Crystal & Space group & System & experiment & Theory & Result \\
\hline
rhombohedral ordered Zr0.5Hf0.5C & No. 166 & in the ZrTaC2 lattice & - & r2SCAN+SOC & density of states within about 0.2 eV of the Fermi energy 0.121 states/eV per atom \\
Cr3Si-type Mo3Os & - & - & - & optB86b-vdW & density of states within about 0.2 eV of the Fermi energy 1.047 states/eV per atom \\
orthorhombic PdSn & No. 62 & - & - & RPBE & density of states within about 0.2 eV of the Fermi energy 0.271 states/eV per atom \\
HfTaC2 & P4/mmm & at 5 GPa & - & DFT (PBE) & density of states within about 0.2 eV of the Fermi energy 0.268 states/eV per atom \\
Li2PbNP & P4/mmm & on the lattice of Li2PbNAs & - & r2SCAN+D3(BJ) & density of states within about 0.2 eV of the Fermi energy 0.540 states/eV per atom \\
LaPd2Ge2 & I4/mmm & on the lattice of LaNi2Ge2 & - & DFT (PBE) & density of states within about 0.2 eV of the Fermi energy 0.506 states/eV per atom \\
rocksalt HfN & No. 225 & - & - & PW91 & density of states within about 0.2 eV of the Fermi energy 0.311 states/eV per atom; mean carrier speed at the Fermi energy 10.71 10⁵ m/s \\
CsCl-type FeAl & - & -1% biaxial strain parallel to (001) & unstrained FeAl (Pm-3m): ordered moment 0 μB (for Fe) & DFT (PBEsol) & density of states within about 0.2 eV of the Fermi energy 1.113 states/eV per atom; mean carrier speed at the Fermi energy 3.043 10⁵ m/s; spin polarization near EF -76.05 %; largest local spin magnetic moment μ_spin 0.753 μ_B \\